First-principles data

When triclinic Al10Ge2O19 in P1 is calculated with r2SCAN meta-GGA, the volume is 11.4 Å³ per atom.

We ran r2SCAN meta-GGA on orthorhombic Pd3CaSr2O6 in Fmmm and found that its volume is 14.7 Å³ per atom.

We ran r2SCAN+rVV10 on tetragonal AlHg2CuS4 in I-4 and found that its volume is 21.5 Å³ per atom.

When ScGaTe3 in Cmc21 is calculated with rev-vdW-DF2, the volume is 31.0 Å³ per atom.

We ran r2SCAN+rVV10 on tetragonal Sn3In8TcMg4As16 in I-4m2 and found that its volume is 27.3 Å³ per atom.

We ran r2SCAN meta-GGA on tetragonal InRbTe2 in I-42d and found that its volume is 42.2 Å³ per atom.

When orthorhombic BeHg2Te3 in Cmc21 is calculated with r2SCAN meta-GGA, the volume is 30.4 Å³ per atom.

We ran r2SCANh on chalcopyrite SnMgP2 and found that its volume is 24.9 Å³ per atom.

When monoclinic AlGa2AsTe3 in Cm is calculated with r2SCAN meta-GGA, the volume is 28.9 Å³ per atom.

In the lab, Mg2PN3 (Cmc21) shows a volume of 10.87 Å³/atom (diffraction). We ran r2SCAN meta-GGA on Mg2PN3 in Cc and found that its volume is 10.9 Å³ per atom.

When triclinic Ga4GeSi3O14 in P1 (without spin polarization) is calculated with r2SCAN meta-GGA, the volume is 11.3 Å³ per atom.

When orthorhombic Sc4Sb3S in Cmmm is calculated with DFT (PBEsol), the volume is 22.6 Å³ per atom.

We ran r2SCAN meta-GGA on orthorhombic NiTiAs in Pnma and found that its volume is 13.6 Å³ per atom.

We ran r2SCANh on tetragonal In7MnAs8S32 in I-4 and found that its volume is 26.2 Å³ per atom.

When triclinic IrPb15K8Cs8Cl48 in P1 is calculated with r2SCAN+rVV10, the volume is 32.5 Å³ per atom.

When trigonal CoSi35C36 in P3m1 is calculated with r2SCAN meta-GGA, the volume is 10.3 Å³ per atom.

When triclinic TcZr15O32 in P1 is calculated with r2SCAN meta-GGA, the volume is 11.8 Å³ per atom.

When monoclinic RuGaO4 in P2/c is calculated with r2SCAN meta-GGA, the volume is 10.2 Å³ per atom.

When MnNi2 in P4/mmm is calculated with r2SCAN meta-GGA, the volume is 11.4 Å³ per atom.

When monoclinic NiAg2F4 in P21/c is calculated with r2SCAN meta-GGA, the volume is 12.9 Å³ per atom.

When Bi2S3 (Pnma) is measured, the volume is 25.35 Å³/atom (diffraction). We ran r2SCAN+rVV10 on bismuthinite (Bi2S3) in Pnma and found that its volume is 25.1 Å³ per atom.

Experimentally, Li2In2SiSe6 (Cc) has a volume of 25.07 Å³/atom (296 K, diffraction). We ran r2SCAN meta-GGA on Li2In2SiSe6 in Cc and found that its volume is 25.8 Å³ per atom.

When BaVSi3O9 in Cc is calculated with r2SCAN+U, the volume is 13.2 Å³ per atom.

When Hf3N4 (I-43d) is measured, the volume is 10.75 Å³/atom (diffraction). When Hf3N4 in Cmcm is calculated with r2SCAN meta-GGA, the volume is 11.9 Å³ per atom.